Computed values

Ca8SnGeP2 (space group I4/mmm) was studied in DFT-r2SCAN, where its density equals 2.680 g/cm³, its mean distance to the nearest neighbour equals 3.045 Å, its lattice constant a equals 7.094 Å, its lattice constant c equals 14.14 Å, its mean distance from Ge to its 8 nearest neighbours equals 3.063 Å and its mean distance from Sn to its 8 nearest neighbours equals 3.145 Å. K2SnGeBr6 (space group R3) was studied in DFT-PBEsol, where its density equals 3.687 g/cm³, its mean distance to the nearest neighbour equals 2.887 Å, its lattice constant a equals 7.758 Å, its lattice constant c equals 19.41 Å and its mean distance from the K site to its 6 nearest neighbours equals 3.350 Å. Within DFT-r2SCAN, the Hf-Ta-W compound HfTa2W3 (space group Amm2) is found to have a density of 17.48 g/cm³, a mean distance to the nearest neighbour of 2.755 Å, a lattice constant a of 3.230 Å, a lattice constant b of 4.661 Å, a lattice constant c of 13.78 Å and a mean distance from the Hf site to its 14 nearest neighbours of 3.033 Å. Within r2SCAN+rVV10, Pb2STe (space group Pmn2_1) is found to have a density of 7.721 g/cm³, a mean distance to the nearest neighbour of 2.959 Å, a lattice constant a of 4.398 Å, a lattice constant b of 12.41 Å, a lattice constant c of 4.523 Å and a mean distance from the Pb site to its 3 nearest neighbours of 2.987 Å. Ni9GaGe2 (nickel gallium germanide) (space group P-3m1) was studied in DFT-r2SCAN, where its density equals 9.316 g/cm³, its mean distance to the nearest neighbour equals 2.493 Å, its lattice constant a equals 5.000 Å, its lattice constant c equals 6.119 Å, its mean distance from Ge to its 12 nearest neighbours equals 2.499 Å and its mean distance from Ga to its 12 nearest neighbours equals 2.501 Å. Within r2SCAN+D3(BJ), GeSn2S6 (space group R-3) is found to have a density of 4.234 g/cm³, a mean distance to the nearest neighbour of 2.457 Å, a lattice constant a of 6.198 Å, a lattice constant c of 17.77 Å and a mean distance from the Ge site to its 6 nearest neighbours of 2.428 Å. Within DFT-PBEsol, the Sm-Ir-Pt compound SmIrPt (space group Imma) is found to have a density of 16.33 g/cm³, a mean distance to the nearest neighbour of 2.831 Å, a lattice constant a of 5.355 Å, a lattice constant b of 5.358 Å, a lattice constant c of 7.623 Å and a mean distance from the Sm site to its 16 nearest neighbours of 3.182 Å. Within DFT-r2SCAN, Ca2CdSO6 (space group R-3) is found to have a density of 4.780 g/cm³, a mean distance to the nearest neighbour of 1.870 Å, a lattice constant a of 5.503 Å, a lattice constant c of 12.74 Å and a mean distance from the S site to its 6 nearest neighbours of 1.684 Å. CuPt-type InGaAs2 was studied in DFT-r2SCAN, where its density equals 5.418 g/cm³, its mean distance to the nearest neighbour equals 2.503 Å, its lattice constant a equals 4.164 Å, its lattice constant c equals 20.47 Å and its shortest distance from Ga to another atom equals 2.447 Å. Within DFT-r2SCAN, orthorhombic strontium hydride is found to have a density of 3.340 g/cm³, a mean distance to the nearest neighbour of 2.474 Å, a lattice constant a of 6.349 Å, a lattice constant b of 3.844 Å, a lattice constant c of 7.304 Å and a mean distance from the Sr site to its 9 nearest neighbours of 2.589 Å. When SrH2 (Pnma) is measured, the density is 3.27 g/cm³ (distorted PbCl2 type) and a = 6.361, b = 3.857, c = 7.303 Å (293 K, diffraction, on the paper's own axes). the Sr-Mg-Cu compound SrMg2Cu2 (space group I4/mmm) was studied in DFT-r2SCAN, where its density equals 3.968 g/cm³, its mean distance to the nearest neighbour equals 2.745 Å, its lattice constant a equals 4.330 Å, its lattice constant c equals 11.76 Å and its mean distance from the Sr site to its 16 nearest neighbours equals 3.474 Å. the V-Sn compound VSn3 (space group I4/mmm) was studied in DFT-r2SCAN (remark: doubtful), where its density equals 7.277 g/cm³. Rh6Cu3SnSi2 (rhodium copper tin silicide) (space group Immm) was studied in DFT-r2SCAN, where its density equals 10.34 g/cm³, its mean distance to the nearest neighbour equals 2.529 Å, its lattice constant a equals 4.193 Å, its lattice constant b equals 6.003 Å, its lattice constant c equals 12.54 Å and its mean distance from Si to its 8 nearest neighbours equals 2.534 Å. Al6PAs4Sb (space group Pmm2) was studied in DFT-r2SCAN, where its density equals 3.623 g/cm³, its mean distance to the nearest neighbour equals 2.464 Å, its lattice constant a equals 4.050 Å, its lattice constant b equals 4.050 Å, its lattice constant c equals 17.16 Å and its mean distance from the Al site to its 4 nearest neighbours equals 2.481 Å. Within DFT-HSE06, rock salt yttrium nitride (-1.5% uniaxial strain along [001]) is found to have a density of 5.926 g/cm³, a mean distance to the nearest neighbour of 2.404 Å, a shortest distance from N to its first shell of neighbours of 2.404 Å, a longest distance from N to its first shell of neighbours of 2.449 Å and a mean transverse strain of 0.329 %. When unstrained YN (Fm-3m) is measured, the density is 5.89 g/cm³ (X-ray density). the Ca-Pd-Cu compound Ca2Pd2Cu (space group Immm) was studied in DFT-r2SCAN, where its density equals 5.766 g/cm³, its mean distance to the nearest neighbour equals 2.721 Å, its lattice constant a equals 4.267 Å, its lattice constant b equals 5.608 Å, its lattice constant c equals 8.583 Å and its mean distance from the Cu site to its 4 nearest neighbours equals 2.565 Å.